DFT results

Formula & Space group & System & Method & Remark & Highest Γ-point phonon frequency [1/cm] & expt. \\
\hline
IrMo2Si3 & P4/mmm, no. 123 & - & DFT (PBEsol) & without LO-TO splitting & 374 & - \\
Cd4HgSeTe4 & R3m, no. 160 & ε_biax = +1.5% in the (0001) plane, all other strains zero & Stillinger-Weber (force field) & without LO-TO splitting & 227 & - \\
MgSbSe2I & C2/m & -1.6% uniaxial strain along [100] & DFT (PBEsol) & without LO-TO splitting & 270 & - \\
rhombohedral molybdenum disulfide & - & under uniaxial strain of +3% in the [0001] direction & rev-vdW-DF2 & without LO-TO splitting & 457 & unstrained MoS2 (P63/mmc): highest zone-centre phonon = 470 cm⁻¹ (300 K, infrared reflectivity) \\
NaCsGe2H6 & Pm, no. 6 & - & PET-OMat-S (machine-learned potential) & without LO-TO splitting & 1762 & - \\
In3AlAs2Bi2 & P3m1, no. 156 & - & DFT (PBEsol) & without LO-TO splitting & 312 & - \\
MoKCs2BrF5 & I4mm, no. 107 & ε_biax = +3% in the (001) plane, all other strains zero & HSE06 hybrid DFT & without LO-TO splitting & 469 & - \\
WTaHf2S4Se4 & C2/m, no. 12 & - & r²SCAN+D3(BJ) & without LO-TO splitting & 340 & - \\
ordered Sr0.5Ca0.5O2 & C2, no. 5 & - & PET-MAD-S 1.6 (machine-learned potential) & without LO-TO splitting & 884 & - \\
gallium & Cmcm, no. 63 & - & DFT (PBEsol) & without LO-TO splitting & 195 & Ga (Cmce): highest zone-centre phonon = 246 cm⁻¹ (Raman scattering) \\
PdPtH6 & R-3 & +1.6% biaxial strain in the (10-10) plane & HSE06 hybrid DFT & without LO-TO splitting & 2126 & - \\
TiTaMnNi & F-43m & +1% biaxial strain in the (001) plane & PET-MAD-S 1.6 (machine-learned potential) & without LO-TO splitting & 260 & - \\
LaPtGe2Sn & I4mm, no. 107 & - & r2SCAN meta-GGA & without LO-TO splitting & 218 & - \\
hafnium nitride iodide & P4/nmm, no. 129 & - & MACE-MPA-0+D3(BJ) (machine-learned potential) & without LO-TO splitting & 619 & - \\
K2CsBr3 & I4/mmm, no. 139 & - & DFT (PBEsol) & without LO-TO splitting & 115 & - \\
B5P3AsSb & R3m, no. 160 & - & MACE-MPA-0 (machine-learned potential) & without LO-TO splitting & 599 & - \\
wurtzite CdSe & P63mc & -0.8% biaxial strain in the (11-20) plane & DFT (PBEsol) & without LO-TO splitting & 188 & - \\
RhPbCl6 & R-3m, no. 166 & in the BaRhCl6 lattice & DFT (PBEsol) & without LO-TO splitting & 342 & - \\
coloradoite (mercury telluride) & - & uniaxial ε_[111] = +2%, ε_⊥ = 0 & r2SCAN meta-GGA & without LO-TO splitting & 96 & HgTe (zinc blende, F-43m): highest zone-centre phonon = 116 cm⁻¹ (film, 1.5 K, resonant Raman scattering) \\
Au2HPS4 & P1, no. 1 & - & r²SCAN+D3(BJ) & without LO-TO splitting & 2577 & - \\
In4PSb3 & R3m & - & DFT (PBEsol) & without LO-TO splitting & 291 & - \\
TaLuSe4 & P2/c, no. 13 & under uniaxial strain of -3% in the [010] direction & r2SCAN meta-GGA & without LO-TO splitting & 270 & - \\
SnTi2CaSrO8 & Cm, no. 8 & - & DFT (PBEsol) & without LO-TO splitting & 669 & - \\
W7Ta & P4/mmm, no. 123 & - & EAM (force field) & without LO-TO splitting & 229 & - \\
BeCdSi2Bi4 & I-4, no. 82 & - & DFT (PBEsol) & without LO-TO splitting & 408 & - \\
Ni2PtPdGeSi & P4mm, no. 99 & uniaxial ε_[110] = -2.4%, ε_⊥ = 0 & r2SCAN meta-GGA & without LO-TO splitting & 426 & - \\
MnCr2Ta & F-43m, no. 216 & - & N12 & without LO-TO splitting & 300 & - \\
BiLaNa2Te4 & P2/m, no. 10 & - & DFT (PBEsol) & without LO-TO splitting & 152 & - \\
ordered InAs0.25Sb0.75 & R3m, no. 160 & in the In4PSb3 lattice & PET-OMAD-S (machine-learned potential) & without LO-TO splitting & 209 & - \\
KRb2InCl6 & R-3 & - & PET-OMAD-S+D3(BJ) (machine-learned potential) & without LO-TO splitting & 284 & - \\
Mo2WSe6 & Cm & at 0.5 GPa & GFN1-xTB (tight binding) & doubtful: it relaxed to a cell whose proportions differ from the given one's by over 8%; without LO-TO splitting & 302 & - \\
Pb2SrO2I2 & C2/m, no. 12 & ε_biax = +3% in the (001) plane, all other strains zero & r²SCAN+rVV10 & without LO-TO splitting & 427 & - \\